Computed values

Br₆Cs₂MnSr [#225]
functional: LDA+U+SOC
maximum atom-resolved spin moment: 4.583 μ_B
maximum absolute local orbital moment: 0.006 μ_B

SrCP2 [R-3m]
functional: TASK
computed smallest direct gap: 1.612 eV

NiAu4Ag [P4/mmm]
functional: SevenNet-l3i5 (machine-learned potential)
minimum optical phonon frequency ω_min at the Γ point (imaginary modes negative): 35.10 cm-1

AsSc₂Te [#166]
functional: DFT-HSE06
ΔHf: -1.51 eV atom⁻¹

As₂Mg₂NaRb [#99]
functional: DFT-r2SCAN
me*: 0.17 m_e

PdNb2S4Se2 [C2/m], -0.5% uniaxial strain along [010]
functional: r²SCAN+D3(BJ)
minimum optical phonon frequency ω_min at the Γ point (imaginary modes negative): 79.06 cm-1

YGaAl2N4 [Cm]
functional: DFT-r2SCAN
crystallographic density Dx: 4.464 g/cm³
mean distance to the closest neighbouring atom: 1.937 Å
unit cell dimension a: 12.05 Å
lattice constant b: 3.288 Å
c: 5.680 Å
β angle of the conventional unit cell: 117.4 °

CsGaS₂ [#5]
functional: DFT-r2SCAN
ΔHf: -1.25 eV atom⁻¹

CGe₇ [#156]
functional: DFT-HSE06
computed band-gap energy: 0.00 eV

CCuNO [#63]
functional: MACE-MPA-0+D3(BJ) (machine-learned potential)
ΔHf: 0.28 eV atom⁻¹

iron mononitride [#139]
functional: DFT-PBEsol
volume per atom: 8.0 Å3/atom
experiment: FeN (F-43m): volume = 9.99 Å³/atom (diffraction)

L12 Ni₃Ti
functional: BEEF-vdW
minimum optical phonon frequency ω_min at the Γ point (imaginary modes negative): 194.7 cm-1